{"formula": "trigonal Au3IrKC6N6", "sg": "P312", "xc": "DFT (LDA)", "computed energy gap [eV]": 0.00}
{"formula": "rhombohedral ScBiO3", "sg": "R3c", "xc": "DFT-HSE06", "computed smallest valence-to-conduction band gap at the same k-point [eV]": 4.284}
{"formula": "orthorhombic Al3Tl2P3S3", "sg": "Pmm2", "xc": "PET-OMat-S (machine-learned potential)", "remark": "without LO-TO splitting", "top zone-centre optical mode [cm-1]": 435}
{"formula": "monoclinic C3Br5AuClN", "sg": "P21/m", "xc": "DSH", "remark": "doubtful: the cell's symmetry or starting geometry may have kept it from a lower structure", "computed smallest valence-to-conduction band gap at the same k-point [eV]": 5.411}
{"formula": "monoclinic BiLaSrBaO6", "sg": "Cm", "xc": "mBJ", "remark": "doubtful", "direction-averaged hole mass m_h (harmonic mean) [m_0]": 1.253}
{"formula": "orthorhombic Sn4Ir4MgLi", "sg": "Pmm2", "case": "-1.5% biaxial strain in the (001) plane", "xc": "DFT-r2SCAN", "distance from magnesium to the furthest atom in its first coordination sphere [Å]": 3.344, "strain perpendicular to the (001) plane [%]": 1.982}
{"formula": "cubic inverse perovskite Sr3SiO", "xc": "SCAN", "atomic volume [A^3/atom]": 25.5, "measured": "Sr3SiO (Pnma): volume 25.54 Å³/atom (diffraction)"}
{"formula": "orthorhombic ZnHg2MgTe4", "sg": "Pmm2", "xc": "B3LYP", "computed energy gap [eV]": 1.40}